Computed values

Task: estimate the HSE12 result for ZrMo2N3 (P6_3/mcm).
Answer: density of states N(E) averaged over approximately EF ± 0.4 eV 0.360 states/eV per atom

Task: estimate the WC result for Sr2SnO4 (P4_2/ncm).
Answer: calculated max. energy gap near EF 2.770 eV and calculated E_gap (HOMO-LUMO) 2.770 eV
As measured, Sr2SnO4 (Cmce) has an optical gap of 4.6 eV (roughly, at an unstated temperature, by optical absorption).

Q: What does DFT-PBEsol give for the TiIrP (10-10) surface (P-62m) (5.4 Å thin film)?
A: The work function is 4.25 eV.

Task: estimate the DFT-r2SCAN result for the (010) surface of Na2UO3 (C2/m) (15.3 Å film).
Answer: total magnetic moment per atom 0.33 Bohr magnetons per atom

Q: What does DFT-r2SCAN give for Ag substituting for V (12-fold site) in V5Se4 (I4/m) (1 in 15)?
A: The density of states N(E) averaged over approximately EF ± 0.4 eV is 0.759 states/eV per atom.

Task: estimate the DFT-r2SCAN result for a Ge dopant on an Al site (Ge_Al) (12-fold site) in Mn3CoAl4 (P4/mmm) (on 1 of 16 sublattice sites).
Answer: substitution energy 0.58 eV

Q: What does DFT-r2SCAN give for the neutral Co vacancy (V_Co) in W2Ru3Co3 (P-6m2) (supercell of 24 atoms)?
A: The mean radial displacement of the defect's first coordination shell (positive outward) is 0.005 Å and the maximum change in position of a host atom is 0.074 Å.

Q: What does DFT-r2SCAN give for Sn2Ge3SeTe4 (Imm2) (remark: doubtful: the gap is so narrow that the bands may be crossed or inverted)?
A: The calculated bandgap is 0.12 eV.

Q: What does HSE12s give for neutral O in an interstitial position (O_i) in Ti3PtSe6 (R-3) (supercell of 30 atoms) (remark: doubtful: the average over energy may be far from the value at the Fermi level itself, and can even change the other way)?
A: The density of states N(E) averaged over approximately EF ± 0.4 eV is 0.321 states/eV per atom.

Q: What does DFT-HSE06 give for LaYSc2O8 (Cm)?
A: The calculated bandgap is 5.19 eV.

Task: estimate the MS-B86bl result for Nb substituting for Zr in ScZr4 (C2/m) (1 in 24).
Answer: density of states N(E) averaged over approximately EF ± 0.4 eV 1.430 states/eV per atom

Q: What does DFT-PBEsol give for Ac2O3 (P-3m1)?
A: The calculated max. energy gap near EF is 3.516 eV and the calculated E_gap (HOMO-LUMO) is 3.516 eV.